According to PBEsol, Sb substituting for Te (site 4 of 5) in MgCd4Te5 (R3m) (1 in 20) (remark: doubtful: the moment doesn't fit the electron count, so bands are partly filled on this k-mesh) has a calculated largest Eg near the Fermi energy of 0.642 eV and a calculated occupied-unoccupied gap of 0.000 eV. According to HSE06, Al6P3As2Sb (Cm) has a calculated largest Eg near the Fermi energy of 1.538 eV and a calculated occupied-unoccupied gap of 1.538 eV. At the HSE06 level, a Mn_Fe center in CaFeSbO₅ (C2/c, No. 15) (1 in 4) shows a calculated largest Eg near the Fermi energy of 2.791 eV, a calculated occupied-unoccupied gap of 2.791 eV, a M_tot per cell of 1 Bohr magnetons and a largest atomic spin magnetic moment of 3.970 Bohr magnetons. At the HSE06 level, a C_N center (site 4 of 4) in ZnAl₄GeN₆ (Cm, No. 8) (1 in 18) shows a calculated largest Eg near the Fermi energy of 2.303 eV, a calculated occupied-unoccupied gap of 1.902 eV, a M_tot per cell of 1 Bohr magnetons and a largest atomic spin magnetic moment of 0.425 Bohr magnetons. At the mTASK level, Al substituting for Zn (site 2 of 3) in Mg2Zn5Te7 (Imm2) (1 in 10) shows a calculated largest Eg near the Fermi energy of 2.849 eV and a calculated occupied-unoccupied gap of 0.000 eV. According to rev-vdW-DF2, ordered Rb₀.₅Li₀.₅Cl (Cmcm, No. 63) has a calculated largest Eg near the Fermi energy of 5.065 eV and a calculated occupied-unoccupied gap of 5.065 eV. According to TM, a neutral Nb_Bi center in bismuth niobate (I4₁/a, No. 88) (24-atom cell) has a calculated largest Eg near the Fermi energy of 1.909 eV and a calculated occupied-unoccupied gap of 0.396 eV. Experiment gives BiNbO4 (Pnna) an optical gap of 3.08 eV (at an unstated temperature, by diffuse reflectance, on a polycrystal). According to HSE12, a neutral Zn vacancy (site 4 of 5) in CdZn5S6 (Cm) (24-atom cell) has a calculated largest Eg near the Fermi energy of 2.466 eV, a calculated occupied-unoccupied gap of 0.000 eV, a M_tot per cell of 2 Bohr magnetons and a largest atomic spin magnetic moment of 0.385 Bohr magnetons. At the HSE06 level, a Ru_V center in wakefieldite (yttrium orthovanadate) (1 in 6) (remark: doubtful) shows a calculated largest Eg near the Fermi energy of 1.804 eV. In experiments on undoped YVO4 (zircon, I41/amd), the band gap is 3.8 eV (single crystal, optical absorption and reflectance). At the HSE06 level, a neutral V_O center (4-fold site) in MnPt₃O₆ (Cmmm, No. 65) (30-atom cell) (remark: not the ground state) shows a calculated largest Eg near the Fermi energy of 0.275 eV, a calculated occupied-unoccupied gap of 0.275 eV, a M_tot per cell of 13 Bohr magnetons and a largest atomic spin magnetic moment of 4.572 Bohr magnetons. According to evGW0@PBEsol, a Te_Si center in tribarium silicate (I4/mcm, No. 140) (1 in 4) has a calculated largest Eg near the Fermi energy of 4.105 eV and a calculated occupied-unoccupied gap of 4.105 eV. At the HSE06 level, BaCuAs (I4₁md, No. 109) shows a calculated largest Eg near the Fermi energy of 0.712 eV and a calculated occupied-unoccupied gap of 0.712 eV. At the GW (G0W0 from r²SCAN) level, a neutral Ga_Li center (site 1 of 2) in Cs₂Li₃GaO₄ (Ibam, No. 72) (40-atom cell) shows a calculated largest Eg near the Fermi energy of 3.685 eV and a calculated occupied-unoccupied gap of 3.685 eV. At the HSEsol level, TiSi₃O₈ (P3, No. 143) shows a calculated largest Eg near the Fermi energy of 6.096 eV and a calculated occupied-unoccupied gap of 6.096 eV. At the SOGGA level, a neutral Pb vacancy in Pb2AuI7 (P-1) (30-atom cell) shows a calculated largest Eg near the Fermi energy of 0.909 eV and a calculated occupied-unoccupied gap of 0.749 eV. According to HSE06, a S_Se center (site 1 of 3) in ordered Mg₀.₂Hg₀.₈Se (F222, No. 22) (1 in 15) has a calculated largest Eg near the Fermi energy of 0.442 eV and a calculated occupied-unoccupied gap of 0.442 eV. At the HSE06 level, an In_Lu center in zircon lutetium orthovanadate (1 in 6) shows a calculated largest Eg near the Fermi energy of 4.625 eV and a calculated occupied-unoccupied gap of 4.625 eV. Experimentally, undoped LuVO4 (I41/amd) has a band gap of 3.76 eV (optical absorption). According to PBEsol, a S_O center in NaPdO₆I (P312, No. 149) (5.56% S) has a calculated largest Eg near the Fermi energy of 1.112 eV and a calculated occupied-unoccupied gap of 1.112 eV. According to DD-RSH-CAM, chromium oxide trifluoride (P4₁, No. 76) has a calculated largest Eg near the Fermi energy of 7.756 eV, a calculated occupied-unoccupied gap of 7.756 eV and a largest atomic spin magnetic moment of 1.492 Bohr magnetons. At the PBEsol level, α-BaZrP2O8 (C2/m) shows a calculated largest Eg near the Fermi energy of 4.390 eV and a calculated occupied-unoccupied gap of 4.390 eV. According to GW (G0W0 from r²SCAN), CoAsO₄ (Pnc2, No. 30) has a calculated largest Eg near the Fermi energy of 2.431 eV and a calculated occupied-unoccupied gap of 2.431 eV. According to B3PW91, CaMgRuH6 (F-43m) has a calculated largest Eg near the Fermi energy of 4.457 eV and a calculated occupied-unoccupied gap of 4.457 eV. According to HSE06, Ag₆SiSO₈ (I4₁/amd, No. 141) has a calculated largest Eg near the Fermi energy of 1.078 eV and a calculated occupied-unoccupied gap of 0.904 eV. According to r2SCAN, a Ge_Bi center in Fr₂AgBiI₆ (Fm-3m, No. 225) (1 in 4) (remark: doubtful) has a calculated largest Eg near the Fermi energy of 0.748 eV.